ferroelectric lithium metatantalate(11-20) surface (#161), 10.3 Å film
functional: PBE0@PBE
electron affinity: 2.34 eV

trigonal Al2InSb3(11-20) surface (#156), 6.7 Å film
functional: LDA
electron affinity: 4.72 eV

wurtzite indium monoantimonide(10-10) surface, 15.9 Å film
functional: r²SCAN
electron affinity: 3.98 eV
experimental value: InSb (F-43m): electron affinity 4.59 eV

α-cristobalite germanium(IV) oxide(001) surface, 9.1 Å film
functional: PW91
electron affinity: 6.25 eV

3R-MoS2 (R3m), sheet, 2 layers
functional: HSE06
remark: doubtful: the step to a band edge, which was taken from another method's bands, may not hold here
electron affinity: 4.03 eV
experimental value: MoS2 (P63/mmc): electron affinity 4 eV

diamond cubic Si (Fd-3m), (111) surface, 9.5 Å film, hydrogen-capped
functional: PBEsol
electron affinity: 3.76 eV

orthorhombic AlLi4O6Ta(010) surface (#38), 5.2 Å film
functional: PBE0@PBE
electron affinity: 0.93 eV

Bi2Sb2SeTe5 (Pm), sheet, 1 layer
functional: LDA
remark: doubtful
electron affinity: 4.51 eV

rutile titanium(IV) oxide(100) surface (#136), 6.9 Å film
functional: PBEsol
electron affinity: 5.67 eV
experimental value: TiO2 (rutile, P42/mnm): electron affinity 3.9 eV (approximate)

rhombohedral ordered Cd0.8Hg0.2S0.2Se0.8(11-20) surface (#160), 6.4 Å film
functional: PBE
electron affinity: 4.04 eV

rhombohedral BiI3 (R-3), sheet, 1 layer
functional: PBEsol+D3(BJ)
electron affinity: 3.99 eV

trigonal ordered HgSe0.5Te0.5(11-20) surface (#156), 8.8 Å film
functional: PBEsol
electron affinity: 4.36 eV

BP (R-3m), (11-20) surface, 9.7 Å film
functional: HSE06
electron affinity: 4.68 eV

MgCdZn4O6 (Cm), (010) surface, 5.0 Å film
functional: PBE
electron affinity: 4.56 eV

orthorhombic ordered Mg0.5Zn0.5O(010) surface (#59), 8.5 Å film
functional: HSE06@PBE
electron affinity: 2.57 eV

GeSb2SeTe3, isolated sheet
functional: PBE
remark: doubtful
electron affinity: 4.68 eV